Within PBE0@PBE, LaAlO3 (space group Imma) is found to have a calculated Eg^dir of 6.372 eV. Experimentally, LaAlO3 (perovskite, R-3c) has a band gap of 5.6 eV.
Within LDA, 2H-CuInO2 (biaxially strained by -0.8% in the (11-20) plane) is found to have a calculated Eg^dir of 0.592 eV.
Within HSE06, O2 Sn1 (space group P42/nmc) is found to have a calculated Eg^dir of 2.830 eV. Experimentally, O2 Sn1 (P42/mnm) has a band gap of 3.6 eV (n-type).
Cs1 I1 (space group Pm-3m) (keeping the TlI lattice) was studied in B3LYP, where its calculated Eg^dir equals 5.261 eV. As measured, unstrained Cs1 I1 (B2 (CsCl-type), Pm-3m) has a band gap of 6.3 eV.
Within HSE06@PBE, Li2PNO2 (space group Cmc21) (+1% biaxial strain in the (010) plane) is found to have a calculated Eg^dir of 7.351 eV.
Within HSE06, Al1 Li1 O2 (space group P63/mmc) is found to have a calculated Eg^dir of 5.726 eV.
Ba2BiTaO6 (space group R-3) was studied in HSE03, where its calculated Eg^dir equals 3.398 eV. When Ba2BiTaO6 (R-3) is measured, the band gap is 3.2 eV (film, 40 nm, optical absorption).
wurtzite GaP (space group P63mc) (+1.8% shear strain between [0001] and [11-20]) was studied in GW (G0W0 from PBEsol), where its calculated Eg^dir equals 2.109 eV. Experiment gives GaP (P63mc) a band gap of 2.19 eV (nanostructure, film, 10 K, photoluminescence excitation).
Within PBE, Lu1 O4 Ta1 (space group P-4m2) (under 20 GPa pressure) is found to have a calculated Eg^dir of 2.556 eV.
marcasite-type FeSe2 (biaxially strained by +1% in the (010) plane) was studied in WC, where its calculated Eg^dir equals 0.698 eV.
Within r2SCAN, Au1 Cl2 Li1 (space group R-3m) (under 9 GPa pressure) is found to have a calculated Eg^dir of 2.185 eV.
Within HSE06@PBE, Si3CO8 (space group C2/m) (at 4 GPa) is found to have a calculated Eg^dir of 5.226 eV.
Within GW (G0W0 from PBE), CdZn3S2Se2 (space group P3m1) (-3.6% biaxial strain in the (0001) plane) is found to have a calculated Eg^dir of 1.263 eV.
Within PBE+D4, Mg1 Se3 Te2 Zn4 (space group R3m) (keeping the MgCd4Se3Te2 lattice) is found to have a calculated Eg^dir of 0.288 eV.
O3 Sb1 Tl1 (space group R-3) was studied in MS2, where its calculated Eg^dir equals 1.207 eV.
Within HSEsol, rock-salt LaN (space group Fm-3m) is found to have a calculated Eg^dir of 0.733 eV.